{"formula": "(110)-oriented B2 CoHf surface", "sg": "Pm-3m, no. 221", "case": "film 8.8 angstroms in thickness", "xc": "PBEsol", "remark": "not the ground state", "surface energy [J/m²]": 1.86}
{"formula": "ZnAs", "sg": "Pbca", "case": "(010) surface, 7.3 Å film", "xc": "vdW-DF2", "electron affinity [eV]": 3.98}
{"formula": "(001)-oriented gamma-NOTa surface", "case": "film 19.2 angstroms in thickness", "xc": "PBEsol", "surface energy [J/m²]": 1.26}
{"formula": "Hf2SnSiO8", "sg": "I-4m2", "case": "neutral Sn-on-Hf antisite (8-fold site), 24-atom cell, from the pure elements", "xc": "PW91", "remark": "doubtful: it includes the strain energy of another functional's geometry", "formation energy [eV]": 6.50}
{"formula": "LiBO2", "sg": "I-42d", "measured": "LiBO2 (P21/c): optical gap 7.56 eV (vacuum-UV transmission cutoff)", "xc": "PBEsol+D3", "calculated smallest direct gap [eV]": 7.354}
{"formula": "ordered Cd0.25Hg0.75Se", "sg": "P-43m, no. 215", "xc": "HSE06", "calculated band gap [eV]": 0.18}
{"formula": "CdCl6Hf", "sg": "R3, no. 146", "case": "freestanding sheet, 1 ML", "xc": "MACE-MPA-0+D3(BJ) (machine-learned potential)", "cleavage energy [J/m²]": 0.18}
{"formula": "Nb2O10TaV", "sg": "P1, no. 1", "xc": "PBE", "remark": "doubtful", "hole mass (harmonic mean over directions) [m_e]": 2.090}
{"formula": "Mo3SSe5", "sg": "Cm, no. 8", "xc": "GFN1-xTB (tight binding)", "remark": "doubtful: it relaxed to a cell whose proportions differ from the given one's by over 8%", "volume [Å³ per atom]": 19.7}
{"formula": "GaSeTeTl", "sg": "R3m, no. 160", "case": "freestanding sheet, 3-layer stack", "xc": "MACE-MPA-0+D3(BJ) (machine-learned potential)", "cleavage energy [J/m²]": 0.39}
{"formula": "(101)-oriented BNi2 surface", "sg": "I4/mcm, no. 140", "case": "film 6.4 angstroms in thickness", "xc": "vdW-DF-cx", "work function [eV]": 5.04}
{"formula": "HfSe2SnTe2", "sg": "Pm, no. 6", "case": "freestanding sheet, 1 ML", "xc": "r2SCAN+D3(BJ)", "mean distance to the nearest neighbour [Å]": 2.736, "height between the outermost atoms [Å]": 3.508, "lattice constant a [Å]": 3.828, "lattice constant b [Å]": 6.985}
{"formula": "F2Sr", "case": "(111) slab, about 10 Å thick, with chlorine in place of the outermost fluorine", "xc": "PBEsol", "mean distance to the nearest neighbour [Å]": 2.569, "height between the outermost atoms [Å]": 9.836, "distance from a replaced site to the nearest atom of the rest of the film [Å]": 2.824}
{"formula": "chalcopyrite ZnGeP2", "sg": "I-42d", "case": "As substituting for P, 1 in 16", "measured": "undoped ZnGeP2 (chalcopyrite, I-42d): band gap 2.2 eV (298 K)", "xc": "HSE06@PBE", "calculated widest gap near the Fermi level [eV]": 1.839, "calculated gap between filled and empty levels [eV]": 1.839}
{"formula": "Ge2Si", "sg": "C2/m", "case": "(100) surface, 17.8 Å film, hydrogen-capped", "xc": "r²SCAN", "ionization potential [eV]": 4.44}
{"formula": "NiO", "sg": "Fm-3m, no. 225", "measured": "ordered moment 2.2 μB (for Ni, 300 K, magnetic X-ray scattering)", "xc": "PBEsol", "remark": "not the ground state", "density of states within about 0.4 eV of the Fermi level [states/eV per atom]": 0.873, "spin polarisation near the Fermi level [%]": -20.23, "largest spin moment on one atom [μB]": 0.943}
{"formula": "ordered Ga0.5Al0.5N", "sg": "R3m, no. 160", "xc": "PBEsol", "formation energy [eV per atom]": -1.06}
{"formula": "chalcopyrite MgSiN2", "sg": "I-42d", "case": "neutral Si vacancy, 32-atom cell, from the pure elements", "xc": "PBEsol", "formation energy [eV]": 11.84}
{"formula": "tsumgallite (GaHO2)", "case": "(010) slab, film 7.4 angstroms in thickness", "xc": "PBEsol", "surface energy [J/m²]": 1.37}
{"formula": "(110)-oriented FNZr surface", "sg": "F-43m, no. 216", "case": "film 3.6 angstroms in thickness", "xc": "PBEsol", "electron affinity [eV]": 2.14}
{"formula": "(11-20)-oriented ordered In0.6Ga0.4P0.4As0.6 surface", "sg": "R3m, no. 160", "case": "film 8.2 angstroms in thickness", "xc": "r²SCAN", "mean distance to the nearest neighbour [Å]": 2.467, "distance between the film's outermost nuclei [Å]": 7.055, "shortest distance between two atoms [Å]": 2.356}
{"formula": "L12 PdAu3", "sg": "Pm-3m", "case": "(111) surface, 7.1 Å film", "xc": "PBE", "calculated band gap [eV]": 0.00}
{"formula": "CCsNO", "sg": "Pnma, no. 62", "xc": "PBE", "remark": "doubtful: it includes the strain energy of another functional's geometry", "formation energy [eV per atom]": -1.01}
{"formula": "K", "sg": "Im-3m", "case": "(111) surface, 16.6 Å film", "measured": "K (Im-3m): work function 2.2 eV (photoelectric)", "xc": "PBEsol", "work function [eV]": 2.23}